When hexagonal YPdAl (P-62m) is calculated with r2SCAN, the density of states within about 0.4 eV of the Fermi level is 0.617 states/eV per atom.

We ran r2SCAN on the (110) surface plane of rocksalt tin selenide (8.4 Å film) and found that its surface energy is 0.2 J/m2.

As measured, SiO2 (P42/mnm) has an optical gap of 8.75 eV (single crystal, 290 K, optical absorption threshold). When stishovite (silica) is calculated with HSE06@PBE, the calculated band gap is 7.2 eV.

We ran SevenNet-0 (machine-learned potential) on Ge1 O8 Si3 (No. 156) (remark: doubtful: the cell and its end members may not have kept one structure) and found that its energy of mixing from SiO2 and GeO2 in the P63/mmc structure is 9.254 meV/atom.

In the lab, NaNO2 (Imm2) shows an optical gap of 3.14 eV (single crystal, 298 K, approximate, optical absorption edge). We ran HSE06@PBE on sodium nitrite (No. 44) and found that its calculated smallest direct gap is 4.538 eV.

We ran HSE06@PBE on a nanosheet of monoclinic gallium telluride (No. 12) (2 layers) and found that its electron affinity is 3.3 eV.

We ran rVV10 on a nanosheet of Cr1 Mo1 O12 W2 (No. 8) (1 layer) and found that its mean distance to the nearest neighbour is 1.750 Å, its height between the outermost atoms is 6.423 Å, its lattice constant a is 7.304 Å and its lattice constant b is 7.663 Å.

When the (101) surface plane of Si3 Ti1 V4 (No. 140) (6.3 Å film) is calculated with PBE, the surface energy is 2.1 J/m2.